Simulation summary

[PBEsol] NbCu3Se3Te (space group R3m): atomic volume = 23 Å³ per atom
[SevenNet-l3i5 (machine-learned potential)] TlErSe2 (space group R-3m): atomic volume = 29 Å³ per atom
[PBEsol] Cd2KCsSPo2 (space group Cm): atomic volume = 36 Å³ per atom
[MACE-MPA-0 (machine-learned potential)] Pb3Sn3Si2 (space group P3m1): atomic volume = 34 Å³ per atom
[PBEsol] W2Y2Se9 (space group P-1): atomic volume = 25 Å³ per atom
[r2SCAN+D3(BJ)-ATM] ZnIn (space group I4_1/amd): atomic volume = 20 Å³ per atom
[HSE06] Sn2MgS2Se (space group Immm): atomic volume = 23 Å³ per atom
[LDA] YC6 (space group R-3m): atomic volume = 10 Å³ per atom
[vdW-DF2] CdNa2SbH (space group P4/mmm): atomic volume = 22 Å³ per atom
[PET-OMat-S (machine-learned potential)] B2CTe (space group I-42d): atomic volume = 12 Å³ per atom
[Hartree-Fock] Sr2AlNbO6 (strontium aluminum niobate) (space group I4/m) (remark: doubtful): atomic volume = 12 Å³ per atom
[SevenNet-0 (machine-learned potential)] Zn3Mg2Se4Te (space group R3m): atomic volume = 26 Å³ per atom
[OFR2] ZrAs (zirconium monoarsenide) (space group R3m): atomic volume = 20 Å³ per atom [observed: ZrAs (P63/mmc): volume 20.16 Å³/atom (diffraction)]
[vdW-DF3-opt1] Cd3MgS2Se2 (space group R3m): atomic volume = 21 Å³ per atom
[HSE12s] CuCa (space group Pm-3m): atomic volume = 24 Å³ per atom
[r2SCAN] La2SbSe (space group P4/mmm): atomic volume = 32 Å³ per atom
[EAM (force field)] Al2Co2Ti (space group I4/mmm): atomic volume = 14 Å³ per atom
[r2SCAN] AlCsC2S3O3 (space group P1): atomic volume = 19 Å³ per atom
[WC] AgAlS2 (silver thioaluminate) (space group P3m1), -2.4% biaxial strain parallel to (11-20): atomic volume = 18 Å³ per atom [observed: unstrained AgAlS2 (P3m1): volume 18.14 Å³/atom (diffraction)]
[PBEsol] Cd3SeS2 (space group Cmc21): atomic volume = 26 Å³ per atom
[MS1] HfNa2TeO6 (space group R-3): atomic volume = 12 Å³ per atom
[PET-MAD-S 1.6+D3(BJ) (machine-learned potential)] In5As3Sb2 (space group R3m): atomic volume = 30 Å³ per atom
[B3PW91] TlFrBr2 (space group R-3m): atomic volume = 46 Å³ per atom
[PBEsol] SrSiO3 (strontium metasilicate) (space group Pm-3m), uniaxial strain ε = -2.4% along [110]: atomic volume = 10 Å³ per atom [observed: unstrained SrSiO3 (C2/c): volume 14.92 Å³/atom (293 K, diffraction)]
[HSE06] KAgSnCl6 (space group P312): atomic volume = 31 Å³ per atom
[PBEsol] PdScP (space group F-43m): atomic volume = 17 Å³ per atom
[r2SCAN] CuKS (space group Pnma): atomic volume = 29 Å³ per atom
[MACE-MPA-0 (machine-learned potential)] Zr2HfBa3O9 (space group P-3m1): atomic volume = 15 Å³ per atom
[LDA] SnSiGe4N8 (space group Pm): atomic volume = 12 Å³ per atom
[r2SCAN] YGeBi (space group Cmcm): atomic volume = 26 Å³ per atom
[LDA] Ga7Au (space group Fm-3m): atomic volume = 17 Å³ per atom
[PBEsol] Ag3NbS2Se2 (space group Cmm2): atomic volume = 27 Å³ per atom